Compound & Symmetry & System & Method & Remark & Highest zone-center phonon [cm⁻¹] & experimental value \\
\hline
orthorhombic CdZnSeTe & Pmm2 & - & PET-MAD-S 1.6 (machine-learned potential) & without LO-TO splitting & 183 & - \\
rhombohedral RbLiNb2Se6 & R32 & - & PET-MAD-S 1.6 (machine-learned potential) & without LO-TO splitting & 268 & - \\
wurtzite CdSe & P63mc & +1% uniaxial strain along [0001] & Stillinger-Weber (force field) & without LO-TO splitting & 259 & - \\
ZrPbSi3Ge5 & P1 & - & LDA & without LO-TO splitting & 382 & - \\
geikielite (MgTiO3) & R-3 & at 10 GPa & r²SCAN & without LO-TO splitting & 752 & MgTiO3 (R-3) at ambient pressure: highest zone-centre phonon = 714 cm⁻¹ (powder, 293 K, Raman spectroscopy) \\
monoclinic ZrGe3O8 & P2/m & - & MACE-MPA-0 (machine-learned potential) & without LO-TO splitting & 751 & - \\
cubic osmium monosilicide & P2_13 & keeping the FeSi lattice & PBE & without LO-TO splitting & 585 & - \\
tetragonal potassium bromoplatinite & P4/mmm & (001) plane strained biaxially by +1.6% & PBE & without LO-TO splitting & 219 & unstrained K2PtBr4 (P4/mmm): highest zone-centre phonon = 232 cm⁻¹ (vibrational spectroscopy) \\